Calculated properties

skutterudite iridium triantimonide by vdW-DF-cx → lattice constant a 9.302 Å [lab value: a = 9.25 Å (skutterudite)]
BiMnO3 (bismuth manganese trioxide) (space group C2/c) by HSE06+D3 → lattice constant a 9.476 Å, lattice constant b 5.565 Å, lattice constant c 9.800 Å, cell angle β 110.99 degrees [lab value: a = 9.552, b = 5.627, c = 9.878 Å (single crystal, 300 K, single-crystal X-ray diffraction, on the paper's own axes)]
half-Heusler MnPtSn (space group F-43m) by HSE06 → lattice constant a 6.254 Å [lab value: a = 6.25 Å (cubic half-Heusler, 300 K, powder XRD)]
YGa2 (space group P6/mmm) by vdW-DF-cx → lattice constant a 4.180 Å, lattice constant c 4.038 Å [lab value: a = 4.217, c = 4.111 Å (AlB2 type)]
B2 LuIr (space group Pm-3m) by HSEsol → lattice constant a 3.312 Å [lab value: a = 3.33 Å (CsCl type)]
Pt2Al3 (space group P-3m1) by r2SCAN+rVV10 → lattice constant a 4.201 Å, lattice constant c 5.179 Å [lab value: a = 4.209 Å (hexagonal)]
ferroelectric lithium metatantalate (space group R3c) by PBE+D3 → lattice constant a 5.139 Å, lattice constant c 13.830 Å [lab value: a = 5.155, c = 13.784 Å (undoped, melt Li/Ta 0.951, powder X-ray diffraction)]
Heusler Cu2NiSn by HSE06+D3 → lattice constant a 5.915 Å [lab value: a = 5.964 Å (diffraction)]